Computed values

* tetragonal CrRaS2 (P4/nmm), Se_S center (6-fold site), 1 out of 16: HSE12s net spin moment of the cell 32 μB, largest spin moment on one atom 3.546 μB
* NbRh (P2/m): DFT-PBEsol volume 15.3 Å³ per atom; vs expt.: NbRh (P4/mmm): volume 15.38 Å³/atom (diffraction)
* hexagonal Nb2Ba4O9 (P63/m), Ta_Nb center, 1 out of 4: DFT (r2SCAN) (remark: doubtful) substitution energy -0.65 eV
* hexagonal SnNiSc(10-10) surface (P-62m), 6.2 Å thin film: r²SCAN+rVV10 surface energy 1.79 J/m²
* ScZrCoGe2 (C2/m): DFT-PBEsol formation energy -0.84 eV per atom
* tetragonal Cu3Hf5 (P4/mmm), N_i⁰ center, supercell of 32 atoms: DFT-PBEsol density of states within about 0.4 eV of the Fermi level 0.768 states/eV per atom
* monoclinic MoTaS3Te (Pm), N_S center (site 1 of 6), 1 out of 12: HSE06+D3(BJ) density of states within about 0.4 eV of the Fermi level 0.278 states/eV per atom
* triclinic NiSc5 (P-1): OFR2 density of states within about 0.4 eV of the Fermi level 1.327 states/eV per atom